1. In<sub>31</sub>AsO<sub>48</sub> [R3]: r2SCANh calculated band gap E<sub>g</sub> 1.39 eV
2. ZnAl2O4 spinel [Fd-3m]: r2SCAN+rVV10 crystallographic density D<sub>x</sub> 4.65 g/cm³, energy relative to the most stable decomposition products -65 meV/atom, cohesive energy 5.89 eV per atom; vs experiment: density = 4.58 g/cm³ (293 K)
3. ZnMg<sub>8</sub>N<sub>6</sub> [P6<sub>3</sub>/mcm]: HSE calculated band gap E<sub>g</sub> 2.20 eV
4. In2SbP [P-4m2]: HSE net magnetic moment μ 0.00 Bohr magnetons per atom
5. NiMoP [P-62m]: r²SCAN formation energy per atom -0.58 eV per atom
6. Co<sub>21</sub>Mn<sub>2</sub>B<sub>6</sub> [Fm-3m]: r²SCAN formation energy of the most stable exchange antisite pair -0.33 eV
7. Ta<sub>48</sub>S<sub>24</sub>Cl [P-1], non-spin-polarized: r²SCAN formation energy per atom -0.64 eV per atom
8. U<sub>2</sub>CaO<sub>6</sub> [Immm]: HSE calculated E<sub>g</sub>^dir 2.56 eV
9. TiCu<sub>3</sub>LiSe<sub>4</sub> [P-43m]: derived from HSE06, and from the study of doping limits (r2SCAN+rVV10, against HSE06's band edges) energy difference between the n-type and p-type doping limits 1.45 eV
10. ZnH<sub>2</sub>C<sub>4</sub>O<sub>4</sub> [C2/c], substitutional gold impurity at the zinc site: the study of a defect (r2SCAN, against HSE06's band edges) mid-gap defect formation energy in the most favourable chemical-potential limit 3.24 eV
11. ilmenite sodium metabismuthate: QSGW calculated band gap E<sub>g</sub> 4.25 eV; vs experiment: optical gap = 2.6 eV (at an unstated temperature)
12. L12 SnPt<sub>3</sub>: r2SCAN with the RPA's correction mean formation energy of a set of vacancies (RPA-corrected) 1.01 eV